DFT results

We ran DFT (PBEsol) on tetragonal La₂ScRuO₆ [P4/mmm] and found that its lattice constant a is 3.966 Å, its lattice constant c is 7.964 Å, its density is 6.889 g/cm³, its mean distance to the nearest neighbour is 2.139 Å, its shortest distance from Ru to its first shell of neighbours is 1.964 Å and its longest distance from Ru to its first shell of neighbours is 1.983 Å.
When FeCo2Ni3 [P2/m] (+0.5% biaxial strain in the (001) plane) is calculated with DFT (LDA), the lattice constant a is 4.273 Å, the lattice constant b is 2.421 Å, the lattice constant c is 5.936 Å, the density is 9.463 g/cm³, the mean distance to the nearest neighbour is 2.401 Å and the shortest distance from Co to its first shell of neighbours is 2.401 Å.
When rhombohedral Zr₂Nb₃C₂N₃ [R3m] is calculated with DFT (r2SCAN), the lattice constant a is 3.201 Å, the lattice constant c is 38.99 Å, the density is 7.592 g/cm³, the mean distance to the nearest neighbour is 2.235 Å, the shortest distance from Nb to its first shell of neighbours is 2.196 Å and the longest distance from Nb to its first shell of neighbours is 2.312 Å.
When orthorhombic In₇P₃Sb₄ [Imm2] (uniaxially strained by +0.5% along [100]) is calculated with DFT (PBE), the lattice constant a is 4.513 Å, the lattice constant b is 4.489 Å, the lattice constant c is 44.20 Å, the density is 5.131 g/cm³, the mean distance to the nearest neighbour is 2.725 Å and the shortest distance from In to its first shell of neighbours is 2.639 Å.
We ran DFT (PBEsol) on orthorhombic Cd₅Ga₃ [Pmmm] (biaxial ε∥ = +1%, (010) plane) and found that its lattice constant a is 3.010 Å, its lattice constant b is 4.121 Å, its lattice constant c is 13.12 Å, its density is 7.869 g/cm³, its mean distance to the nearest neighbour is 3.003 Å and its shortest distance from Ga to its first shell of neighbours is 2.995 Å.
We ran DFT (PBEsol) on orthorhombic lanthanum aluminate [Imma] (uniaxially strained by +1% along [001]) and found that its lattice constant a is 5.334 Å, its lattice constant b is 7.511 Å, its lattice constant c is 5.416 Å, its density is 6.547 g/cm³, its mean distance to the nearest neighbour is 2.013 Å and its shortest distance from La to its first shell of neighbours is 2.458 Å. Experimentally, unstrained LaAlO3 (pseudocubic perovskite, R-3c) has a density of 6.51 g/cm³ (single crystal, 298 K).
We ran DFT (PBE) on cubic CaMoO₃ (at a pressure of 3 GPa) and found that its lattice constant a is 3.936 Å, its density is 5.010 g/cm³, its mean distance to the nearest neighbour is 2.131 Å, its shortest distance from Mo to its first shell of neighbours is 1.968 Å, its longest distance from Mo to its first shell of neighbours is 1.968 Å and its change in volume is -1.531 %. In the lab, CaMoO3 (perovskite type, Pnma) at ambient pressure shows a density of 5.171 g/cm³ (X-ray cell volume).
When rhombohedral Mn₂STe [R3m] is calculated with DFT (PBE), the lattice constant a is 4.170 Å, the lattice constant c is 21.08 Å, the density is 4.229 g/cm³, the mean distance to the nearest neighbour is 2.496 Å, the shortest distance from S to its first shell of neighbours is 2.400 Å and the longest distance from S to its first shell of neighbours is 2.488 Å.
We ran rev-vdW-DF2 on trigonal WVS₂Se₂ [P3m1] (biaxial ε∥ = +1.2%, (0001) plane) and found that its lattice constant a is 3.276 Å, its lattice constant c is 12.40 Å, its density is 6.581 g/cm³, its mean distance to the nearest neighbour is 2.438 Å, its shortest distance from W to its first shell of neighbours is 2.429 Å and its longest distance from W to its first shell of neighbours is 2.549 Å.
We ran PBE+U on orthorhombic Gd₂SnS₅ [Pbam] and found that its lattice constant a is 7.816 Å, its lattice constant b is 11.44 Å and its lattice constant c is 3.855 Å. As measured, it has a = 7.733, b = 11.29, c = 3.822 Å (single crystal, 293 K, single-crystal X-ray diffraction, on the paper's own axes).
When orthorhombic InGaTe₂ [I222] (biaxial ε∥ = +1%, (010) plane) is calculated with DFT (PBEsol), the lattice constant a is 6.913 Å, the lattice constant b is 8.068 Å, the lattice constant c is 8.280 Å, the density is 6.325 g/cm³, the mean distance to the nearest neighbour is 2.869 Å and the shortest distance from Te to its first shell of neighbours is 2.669 Å.
We ran DFT (r2SCAN) on paraelectric strontium bismuth tantalate [I4/mmm] and found that its lattice constant a is 3.911 Å, its lattice constant c is 24.70 Å, its density is 8.891 g/cm³, its mean distance to the nearest neighbour is 2.107 Å, its shortest distance from Bi to its first shell of neighbours is 2.307 Å and its longest distance from Bi to its first shell of neighbours is 2.307 Å. In the lab, SrBi2Ta2O9 (I4/mmm) shows a = 3.927, c = 25.142 Å (diffraction). In the lab, SrBi2Ta2O9 (orthorhombic layered perovskite, Cmc21) shows a density of 8.785 g/cm³ (theoretical density from lattice constants).
We ran DFT (PBEsol) on trigonal CdHgS₂ [P3m1] and found that its lattice constant a is 4.151 Å, its lattice constant c is 6.752 Å, its density is 6.215 g/cm³ and its mean distance to the nearest neighbour is 2.535 Å.
When trigonal In₃GaSe₄ [P3m1] (uniaxially strained by -1% along [0001]) is calculated with PBE+D3(BJ), the lattice constant a is 3.968 Å, the lattice constant c is 16.43 Å, the density is 5.410 g/cm³, the mean distance to the nearest neighbour is 2.615 Å, the shortest distance from Ga to its first shell of neighbours is 2.539 Å and the longest distance from Ga to its first shell of neighbours is 2.622 Å.
When orthorhombic HfZrTi₂O₈ [Pmmm] (biaxial ε∥ = -2%, (001) plane) is calculated with DFT (PBE), the lattice constant a is 3.061 Å, the lattice constant b is 6.598 Å, the lattice constant c is 6.821 Å, the density is 5.947 g/cm³, the mean distance to the nearest neighbour is 1.993 Å and the shortest distance from O to its first shell of neighbours is 1.936 Å.
When orthorhombic SnPbZr₂O₆ [Pmm2] (uniaxially strained by -0.75% along [010]) is calculated with DFT (PBE), the lattice constant a is 4.131 Å, the lattice constant b is 8.242 Å, the lattice constant c is 4.372 Å, the density is 6.742 g/cm³, the mean distance to the nearest neighbour is 2.126 Å and the shortest distance from Zr to its first shell of neighbours is 1.961 Å.
We ran DFT (PBEsol) on orthorhombic MgZn₃O₄ [Amm2] (biaxial ε∥ = -1.2%, (010) plane) and found that its lattice constant a is 3.224 Å, its lattice constant b is 7.901 Å, its lattice constant c is 7.697 Å, its density is 4.817 g/cm³, its mean distance to the nearest neighbour is 1.936 Å and its shortest distance from Mg to its first shell of neighbours is 1.928 Å.
We ran DFT (PBE) on rock-salt chromium nitride [Fm3̄m] (remark: not the ground state) and found that its lattice constant a is 4.151 Å, its density is 6.128 g/cm³, its mean distance to the nearest neighbour is 2.076 Å, its shortest distance from N to its first shell of neighbours is 2.076 Å and its longest distance from N to its first shell of neighbours is 2.076 Å. Experimentally, CrN (Fm-3m) has a = 4.16 Å (carlsbergite) and a density of 6.1 g/cm³ (B1, X-ray density).
When trigonal Ga₃AsSb₂ [P3m1] (biaxial ε∥ = +2%, (0001) plane) is calculated with DFT (r2SCAN), the lattice constant a is 4.319 Å, the lattice constant c is 10.28 Å, the density is 5.277 g/cm³, the mean distance to the nearest neighbour is 2.577 Å, the shortest distance from As to its first shell of neighbours is 2.461 Å and the longest distance from As to its first shell of neighbours is 2.595 Å.
When orthorhombic Cu₃AsS₄ [Pmn2₁] is calculated with DFT (PBEsol), the lattice constant a is 7.333 Å, the lattice constant b is 6.363 Å, the lattice constant c is 6.088 Å, the density is 4.605 g/cm³, the mean distance to the nearest neighbour is 2.248 Å and the shortest distance from Cu to its first shell of neighbours is 2.244 Å. In the lab, Cu3AsS4 (Pmn21) shows a = 7.399, b = 6.428, c = 6.145 Å (single crystal, 293 K, single-crystal XRD, on the paper's own axes) and a density of 4.4 g/cm³ (enargite, mineral, specific gravity).
We ran DFT (PBE) on tetragonal MnCoNi₆ [P4/mmm] (uniaxially strained by -1.5% along [001]) and found that its lattice constant a is 3.564 Å, its lattice constant c is 7.008 Å, its density is 8.691 g/cm³, its mean distance to the nearest neighbour is 2.483 Å, its shortest distance from Mn to its first shell of neighbours is 2.520 Å and its longest distance from Mn to its first shell of neighbours is 2.528 Å.
When rhombohedral Li₂CoMn₃O₈ [R3m] (biaxial ε∥ = +1%, (0001) plane) is calculated with DFT (PBEsol), the lattice constant a is 5.748 Å, the lattice constant c is 13.98 Å, the density is 4.552 g/cm³, the mean distance to the nearest neighbour is 1.892 Å, the shortest distance from Co to its first shell of neighbours is 1.884 Å and the longest distance from Co to its first shell of neighbours is 1.948 Å.
When hexagonal diamond silicon [P6₃/mmc] is calculated with DFT (PBE), the lattice constant a is 3.851 Å, the lattice constant c is 6.363 Å, the density is 2.283 g/cm³, the mean distance to the nearest neighbour is 2.363 Å and the shortest distance from Si to another atom is 2.363 Å. Experiment gives it a = 3.8, c = 6.28 Å (δ, hP4, metastable, decompressed from β-Si). Experiment gives Si (α) a density of 2.33 g/cm³ (298 K).
We ran DFT (PBE) on orthorhombic MnCoZn₁₂ [Cmmm] and found that its lattice constant a is 6.659 Å, its lattice constant b is 7.984 Å and its lattice constant c is 7.942 Å.
When AgCuPdSn [Pm] is calculated with DFT (r2SCAN), the lattice constant a is 5.034 Å, the lattice constant b is 4.520 Å, the lattice constant c is 5.737 Å, the density is 10.09 g/cm³, the mean distance to the nearest neighbour is 2.748 Å and the β of the conventional cell is 90.23 °.
We ran DFT (PBE) on orthorhombic CsRbFe₄As₄ [Cmmm] (biaxial ε∥ = -3.6%, (100) plane) and found that its lattice constant a is 5.420 Å, its lattice constant b is 14.72 Å, its lattice constant c is 5.119 Å, its density is 6.030 g/cm³, its mean distance to the nearest neighbour is 2.550 Å and its shortest distance from Cs to its first shell of neighbours is 3.430 Å.
We ran DFT (PBEsol) on tetragonal KLaTi₂O₆ [I4̄2m] (biaxial ε∥ = +1.5%, (001) plane) and found that its lattice constant a is 5.545 Å, its lattice constant c is 7.760 Å, its density is 5.147 g/cm³, its mean distance to the nearest neighbour is 2.085 Å, its shortest distance from La to its first shell of neighbours is 2.510 Å and its longest distance from La to its first shell of neighbours is 3.011 Å.
We ran DFT (PBEsol) on FeRu [P4/mmm] (remark: doubtful) and found that its lattice constant a is 2.570 Å, its lattice constant c is 3.546 Å, its density is 11.13 g/cm³, its mean distance to the nearest neighbour is 2.539 Å, its shortest distance from Fe to its first shell of neighbours is 2.539 Å and its longest distance from Fe to its first shell of neighbours is 2.570 Å.
We ran DFT (PBE) on hexagonal yttrium scandate [P6₃/mmc] (biaxial ε∥ = +1.5%, (0001) plane) and found that its lattice constant a is 3.636 Å, its lattice constant c is 12.21 Å, its density is 4.321 g/cm³, its mean distance to the nearest neighbour is 2.122 Å, its shortest distance from Y to its first shell of neighbours is 2.321 Å and its longest distance from Y to its first shell of neighbours is 2.321 Å. In the lab, unstrained YScO3 (perovskite, Pnma) shows a density of 4.931 g/cm³ (from unit-cell volume).
When Ti2SiGe [P-6m2] is calculated with DFT (PBEsol), the lattice constant a is 3.476 Å, the lattice constant c is 6.466 Å, the density is 4.820 g/cm³, the mean distance to the nearest neighbour is 2.567 Å, the shortest distance from Ti to its first shell of neighbours is 2.556 Å and the longest distance from Ti to its first shell of neighbours is 2.599 Å.
When YScGaN3 [P3m1] is calculated with DFT (PBE), the lattice constant a is 3.268 Å, the lattice constant c is 7.778 Å, the density is 5.670 g/cm³, the mean distance to the nearest neighbour is 2.265 Å, the shortest distance from Sc to its first shell of neighbours is 2.248 Å and the longest distance from Sc to its first shell of neighbours is 2.305 Å.
When tetragonal KBa₂V₃O₁₀ [P4/mmm] is calculated with PBE+U, the lattice constant a is 3.776 Å and the lattice constant c is 15.75 Å.